Formula  Symmetry  Case  Method  Remark  Result  lab value
Tl2LiInCl6  P-3m1  -  PBE0  -  calculated direct gap Eg,dir 5.688 eV  -
rutile-type RuO2  -  -  DFT (PBE)  -  DOS within ~0.2 eV of EF 0.549 states/eV per atom  -
LaLuO3  P3m1  -  GW (G0W0 from PBE)  doubtful  calculated band gap 5.33 eV  LaLuO3 (perovskite, Pnma): optical gap = 5.6 eV
AuCuSn8  C222  -1.2% biaxial strain in the (100) plane  r2SCAN meta-GGA  -  DOS within ~0.2 eV of EF 0.397 states/eV per atom  -
BaCa2As2  P-3m1  -  RPBE  -  calculated band gap 1.48 eV  -
lonsdaleite (C)  P63/mmc  biaxial ε∥ = +0.8%, (0001) plane  DFT (PBE)  -  unit cell dimension a 2.533 angstrom; c lattice constant 4.181 angstrom; ρ_calc 3.434 g/cm^3; average nearest-neighbor distance 1.554 angstrom; distance from carbon to the closest atom in its first coordination shell 1.554 angstrom; distance from C to its farthest first-shell neighbor 1.567 angstrom  unstrained C (P63/mmc): a = 2.518, c = 4.178 Å (polycrystal, XRD); unstrained C (lonsdaleite (hexagonal diamond), P63/mmc): density = 3.51 g/cm³ (calculated density)
rutile GeO2  -  under an applied pressure of 2.5 GPa  DFT (PBEsol)  without LO-TO splitting  highest phonon wavenumber at q = 0 (without LO–TO splitting) 831 cm-1  GeO2 (rutile, P42/mnm) at ambient pressure: highest zone-centre phonon = 870 cm⁻¹ (single crystal, B2g, Raman)
SnPtSe4  P2/m  -  PBE+D3(BJ)  doubtful  DOS within ~0.2 eV of EF 0.085 states/eV per atom  -
anti-CdI2-type Ag2O  -  biaxial ε∥ = +4.5%, (0001) plane  r2SCAN meta-GGA  without LO-TO splitting  highest phonon wavenumber at q = 0 (without LO–TO splitting) 304 cm-1  unstrained Ag2O (Pn-3m): highest zone-centre phonon = 540 cm⁻¹ (powder, 300 K, far-infrared absorption)
WVS2Se2  P3m1  -  PBE+D3(BJ)  -  average volume per atom 18.2 A^3/atom  -
alpha-HgS  -  -  HSEsol  -  calculated band gap 2.05 eV  band gap = 2.0 eV (hexagonal, 300 K)
BiSbSTe2  -  sheet  PBE+SOC  -  calculated direct gap Eg,dir 0.735 eV  -